Calculated properties

r2SCAN gives rock salt quicklime a ΔE_f of -3.22 eV atom⁻¹. In experiments on CaO (Fm-3m), the formation enthalpy is -635 kJ/mol (298 K, Kubaschewski thermochemical tables). r2SCANh predicts that bismuth titanate (Bi4Ti3O12) [I-43d] has a ΔE_f of -2.26 eV atom⁻¹. r2SCAN+rVV10 predicts that NaWS4 [P2] has a ΔE_f of -0.76 eV atom⁻¹. r2SCAN gives Hf3Cu2Sn [P4/nmm] a ΔE_f of -0.12 eV atom⁻¹. r2SCAN+rVV10 predicts that chalcopyrite zinc tin phosphide [I-42d] has a ΔE_f of -0.27 eV atom⁻¹. Experiment gives it a formation enthalpy of -86.6 kJ/mol. r2SCAN gives RaBa23Bi15O61(NO3) [R3m] a ΔE_f of -1.88 eV atom⁻¹. r2SCAN predicts that potassium tetrachromate (K2Cr4O13) [P2_1/c] has a ΔE_f of -1.87 eV atom⁻¹. r2SCAN gives ordered Ba1.5Sr1.5BeO4 [C2] a ΔE_f of -2.91 eV atom⁻¹.